Computed values

Formula, Space group, System, Functional, Remark, Result, experiment
rhombohedral Al1 O4 Sc1 Zn1, R3m, -3.6% uniaxial strain along [0001], GGA-PBEsol, -, volume 10.7 Å³/atom, -
rhombohedral ordered Hg0.2Zn0.8S0.4Se0.6, R3m, -, MACE-MPA-0 (machine-learned potential), -, bulk modulus 57 GPa, -
tetragonal In3 Ru1, P4_2/mnm, +1.2% biaxial strain in the (110) plane, PET-OMat-S (machine-learned potential), -, volume 23.5 Å³/atom, -
BaSrMgB2S6, Cm, -1% biaxial strain in the (100) plane, TASK, -, calculated smallest direct gap 2.844 eV, -
hexagonal Al1 Ni1 Sc1, P-62m, -, rev-vdW-DF2, -, density of states within about 0.2 eV of the Fermi level 0.816 states/eV per atom, -
tetragonal InAs (indium arsenide), I4/m, -, HISS, -, calculated band gap 0.00 eV, "InAs (zincblende, F-43m): band gap 0.35 eV (298 K, direct)"
Sn2GeSi, P-4m2, at 4 GPa, SOGGA, -, volume 25.8 Å³/atom, -
trigonal C2 In2 V3 Zr1, P3m1, -, r²SCAN, -, volume 14.5 Å³/atom, -
monoclinic Bi1 Li2 Te4 Y1, P2/m, -, v2-sregTM, -, hole mass (harmonic mean over directions) 0.301 m_e, -
rhombohedral Ba1 Bi1 Ca1 O6 Sb1, R3, -, AFQMC, -, cohesive energy 4.775 eV/atom, -
rhombohedral ordered InAs0.75Sb0.25, R3m, -1.5% biaxial strain in the (0001) plane, N12, -, "energy relative to the unstrained cell 4.670 meV/atom; mean in-plane stress, positive in tension -1.669 GPa", -
RbCs2TeF, P4/mmm, -, DD-r2SCANH, -, calculated smallest direct gap 3.623 eV, -
Co2Ge2STe3, R3m, -, SevenNet-0 (machine-learned potential), -, lowest optical phonon at the zone centre (negative if imaginary) 21.25 cm⁻¹, -
monoclinic Ca1 F8 Y2, C2/m, -, B3LYP, -, calculated smallest direct gap 9.409 eV; shear modulus (Hill average) 27.12 GPa; Young's modulus (Hill average) 70.55 GPa; Poisson's ratio (Hill average) 0.301; longitudinal speed of sound in a polycrystal 5.247 km/s; transverse speed of sound in a polycrystal 2.800 km/s, -
cubic Hg1 Li1 Mg1 P1, F-43m, -, GGA-PBEsol, -, shear modulus (Hill average) 21.23 GPa; Young's modulus (Hill average) 56.63 GPa; elastic constant C11 116.8 GPa; elastic constant C12 26.85 GPa; elastic constant C44 12.16 GPa, -
ZrSc2Pt3Pd3In3, Imm2, -, HSE, -, calculated band gap 0.00 eV, -
orthorhombic ordered Hf0.5Zr0.5Ga, Amm2, -, r²SCAN, -, electron-phonon coupling constant λ 0.309; electrons' mean free path at 300 K 6.678 nm, -
ilmenite-type magnesium metastannate, R-3, -, SevenNet-l3i5 (machine-learned potential), without LO-TO splitting, highest zone-center phonon frequency 607 cm-1, -
trigonal As2 Cr1 Ta1, P-3m1, -, GGA-PBEsol, -, formation energy -0.29 eV/atom, -
orthorhombic ordered Sn0.25Si0.25Ge0.5, Pmn2_1, -, r²SCAN, -, formation energy 0.08 eV/atom, -
cubic CmPd2, Fd-3m, -, HSE, not the ground state; without LO-TO splitting, highest zone-center phonon frequency 250 cm-1, -
rhombohedral ordered Ga0.25Al0.75N, R3m, -2% biaxial strain in the (0001) plane, LDA, -, calculated smallest direct gap 3.265 eV, "Ga0.25Al0.75N (alloy, P63mc): band gap 5.2 eV (film, doped, 295 K, photoluminescence)"
rhombohedral erbium oxyfluoride, -, -, WC, -, largest spin moment on one atom 2.869 μB, -
RbKAuAs, Ama2, -, GGA-PBEsol, -, lowest optical phonon at the zone centre (negative if imaginary) 43.33 cm⁻¹, -